[HSE06 hybrid DFT] Pb4SnS3Se2 [No. 44], biaxial ε_∥ = -2%, (100) plane: calculated minimum vertical band gap = 0.436 eV, energy difference ΔE with respect to the unstrained lattice = 7.415 meV per atom, average of the two in-plane principal stresses (tension taken as positive) = -2.237 GPa
[MGGAC] wurtzite CdS, +2% [0001] uniaxial strain, lateral dimensions fixed: calculated E_gap = 2.1 eV; vs expt.: unstrained CdS (hexagonal, P63mc): band gap = 2.42 eV
[HSE06 hybrid DFT] YSH [No. 187], biaxial ε_∥ = +1.6%, (11-20) plane: calculated E_gap = 2.7 eV
[MN15] AuCd2AlSe4 [I-42m], on the lattice of AgCd2AlSe4: calculated minimum vertical band gap = 2.514 eV
[DFT-LDA] rock-salt GaTe [Fm-3m], +6.75% shear strain between [001] and [110] (remark: without LO-TO splitting): highest optical phonon frequency at Γ = 103 cm⁻¹; vs expt.: unstrained GaTe (monoclinic, C2/m): highest zone-centre phonon = 283.8 cm⁻¹ (angle-resolved polarized Raman)
[r2SCAN meta-GGA] CoInSi [P21/m], +2% biaxial strain in the (010) plane (remark: without LO-TO splitting): highest optical phonon frequency at Γ = 397 cm⁻¹
[HSE12] PtNi3 [R-3m]: calculated E_gap = 0.0 eV
[DFT (PBEsol)] Zr3Ga5 [No. 47], in the unit cell of Ti3Ga5: minimum optical phonon frequency ω_min at the Γ point (imaginary modes negative) = 110.8 cm⁻¹